Computed values

SevenNet-0 (machine-learned potential) run on tin selenide, two-dimensional structure (remark: without LO-TO splitting) finished: ω_max(Γ) = 146 cm-1
GGA-PBEsol run on NiWO4 (P2/c), -3.6% uniaxial strain along [001], other dimensions held finished: largest atomic spin magnetic moment = 1.487 μB, energy relative to the unstrained structure = 15.73 meV atom⁻¹, uniaxial tensile stress (negative in compression) = -13.21 GPa; vs experimental value: unstrained NiWO4 (P2/c): ordered moment 2.25 μB (single crystal, for Ni, single-crystal neutron diffraction)
GGA-PBE run on wurtzite GaP (P63mc), +1% uniaxial strain along [11-20] finished: energy relative to the unstrained structure = 0.857 meV atom⁻¹, uniaxial tensile stress (negative in compression) = 1.293 GPa
GGA-PBEsol run on manganese gallium nitride (Pm-3m), +1% isotropic strain within the (001) plane finished: net magnetic moment μ = 0.60 μB per atom